- HgIn2S4 (I-4): PET-OMat-S (machine-learned potential) volume 27.2 Å³ per atom [measured: HgIn2S4 (Fd-3m): volume = 22.57 Å³/atom (diffraction)]
- trigonal ordered Cd0.5Hg0.5Se0.5Te0.5 (P3m1), -1.5% uniaxial strain along [0001]: PBEsol volume 31.3 Å³ per atom
- ZnSnPAs (Pmm2): revPBE+D3(BJ) volume 23.3 Å³ per atom
- rhombohedral ScIn2GaO6 (R3), +0.75% biaxial strain in the (0001) plane: PBEsol volume 11.8 Å³ per atom
- rhombohedral NbTiCN (R3m): PET-OMat-S (machine-learned potential) volume 10.6 Å³ per atom
- orthorhombic ordered TiGe0.5Si1.5 (C222), +1.5% uniaxial strain along [001]: r2SCAN volume 14.6 Å³ per atom
- trigonal ordered Al0.5In0.5GaO3 (P-3m1), -0.75% biaxial strain in the (10-10) plane: MACE-MPA-0 (machine-learned potential) volume 10.9 Å³ per atom
- TiZrGe (Cmcm), +2.4% biaxial strain in the (001) plane: PBEsol volume 18.4 Å³ per atom
- hexagonal LiNbNCl (P-6m2), +1.6% biaxial strain in the (0001) plane: r2SCAN+D3(BJ) volume 13.3 Å³ per atom
- Sc2GeSiO7 (Cm): PBEsol volume 12.0 Å³ per atom
- monoclinic ordered MgS0.75Te0.25 (Pm): PBEsol volume 24.8 Å³ per atom
- GeSi15 (Amm2), -1.6% biaxial strain in the (010) plane: PET-OMAD-S (machine-learned potential) volume 19.8 Å³ per atom
- orthorhombic B5N2As3 (Imm2), at 16 GPa: PBE volume 9.6 Å³ per atom
- tetragonal AlVSe4 (I-4): PBEsol volume 25.2 Å³ per atom
- ZnP4 (P41212): PBEsol volume 17.8 Å³ per atom
- orthorhombic ordered Hf0.25Ti0.75O2 (Pmmm): PBE volume 11.2 Å³ per atom
- cubic VRuSi (F-43m): r2SCAN+rVV10 volume 15.3 Å³ per atom
- orthorhombic Sr2HfPbO6 (Amm2): LDA volume 14.1 Å³ per atom
- trigonal ordered HfS1.5Se0.5 (P3m1): PBE+D3(BJ) volume 22.2 Å³ per atom
- Au5Sn (R32), +2% uniaxial strain along [11-20]: MACE-MPA-0 (machine-learned potential) volume 19.0 Å³ per atom [measured: unstrained Au5Sn (R32): volume = 17.88 Å³/atom (diffraction)]
- SiGe5N8 (I-4), +1.5% biaxial strain in the (001) plane: PBEsol volume 11.3 Å³ per atom
- tetragonal ordered Ba0.5Sr0.5TiO3 (P4/mmm), P4/mmm order with 67% unlike pairs: PBE volume 12.7 Å³ per atom
- rhombohedral ordered Sc0.5In0.5N (R-3m): LDA volume 11.6 Å³ per atom
- tetragonal Fe2Co3Au3 (P-4m2): EAM (force field) volume 13.4 Å³ per atom
- orthorhombic CoVSe4 (Cmmm): PW91 volume 19.7 Å³ per atom
- monoclinic ordered CdS0.25Se0.5Te0.25 (Pm), -1% biaxial strain in the (001) plane: PBEsol volume 28.5 Å³ per atom
- orthorhombic Ge7C (Amm2): MACE-MPA-0 (machine-learned potential) volume 20.2 Å³ per atom
- monoclinic AsTaBr8 (P2/m): PBE+D3(BJ) volume 29.7 Å³ per atom
- trigonal Mg3SeTe2 (P3m1): LDA volume 30.6 Å³ per atom
- rhombohedral Hf3Te4 (R-3m), -0.75% biaxial strain in the (0001) plane: PBE+D3(BJ) volume 26.5 Å³ per atom
- hexagonal rhenium diboride (P63/mmc), at 3 GPa: r2SCAN volume 9.0 Å³ per atom [measured: ReB2 (P63/mmc) at ambient pressure: volume = 9.08 Å³/atom (diffraction)]
- monoclinic ordered Hf0.5Zr0.5GeO4 (P2), -0.5% biaxial strain in the (100) plane: PBE volume 12.8 Å³ per atom